DFT results

r2SCAN+rVV10 predicts that MgScSbO5 (P21/c) has an average volume per atom of 11 Å³ per atom.

r2SCAN+rVV10 predicts that BeP₂ (Pna2₁) has an average volume per atom of 16 Å³ per atom.

r2SCAN+rVV10 gives ScHf(CN2)2N (P63/mmc) an average volume per atom of 13 Å³ per atom.

r2SCAN+rVV10 gives C₄₀F₃₇In₂₃ (P-1) an average volume per atom of 14 Å³ per atom.

r2SCAN+U predicts that FeO₆Y₃ (Cmc2₁) has an average volume per atom of 13 Å³ per atom.

DFT-r2SCAN predicts that O₉Ru₄ (C2/c) has an average volume per atom of 11 Å³ per atom.

DFT-r2SCAN gives Al₃B₈BeCrMn₇ (Pmm2) an average volume per atom of 9 Å³ per atom.

DFT (LDA) gives B2 RuSi an average volume per atom of 12 Å³ per atom.

DFT-r2SCAN gives Cu4PdAl5O10 (C2/m) an average volume per atom of 10 Å³ per atom.

DFT-r2SCAN predicts that MgO₃Te (R-3) has an average volume per atom of 15 Å³ per atom.

DFT-r2SCAN predicts that BiSe₅Sr₂Y (P-1) has an average volume per atom of 32 Å³ per atom.

When CaMnSn (P4/nmm) is measured, the volume is 25.16 Å³/atom (diffraction). DFT-r2SCAN predicts that CaMnSn (P-62m) has an average volume per atom of 25 Å³ per atom.

DFT-r2SCAN gives As₄Ba₃Hg₂Mn₄ (C2/m) an average volume per atom of 25 Å³ per atom.

r2SCAN+rVV10 predicts that Pt₂Te₅Y₂ (R-3m) has an average volume per atom of 29 Å³ per atom.

r2SCAN+rVV10 predicts that La2(Te2O4)(SO4)2 (P21/c) has an average volume per atom of 14 Å³ per atom.

DFT-r2SCAN gives YRhCdSi (Pnma) (no spin) an average volume per atom of 19 Å³ per atom.

DFT-r2SCAN predicts that Co₄Cr₄Ga₃ (I4/mmm) has an average volume per atom of 12 Å³ per atom.

r2SCAN+rVV10 predicts that P₃Ru₂Ti (Pnma) (no spin) has an average volume per atom of 14 Å³ per atom.

DFT-r2SCAN gives La2RuN3 (Immm) an average volume per atom of 16 Å³ per atom.

r2SCAN+rVV10 predicts that AuInMgS₂ (P2₁/m) has an average volume per atom of 21 Å³ per atom.

r2SCAN+rVV10 gives P₃Re₂RuZn₂ (Pm) an average volume per atom of 14 Å³ per atom.

DFT-r2SCAN gives Ga₂O₃Ta (P2) an average volume per atom of 14 Å³ per atom.

r2SCAN+rVV10 predicts that Cu₂STe (P-4m2) has an average volume per atom of 20 Å³ per atom.

DFT-r2SCAN gives N₂TiZr₅ (P-6m2) an average volume per atom of 18 Å³ per atom.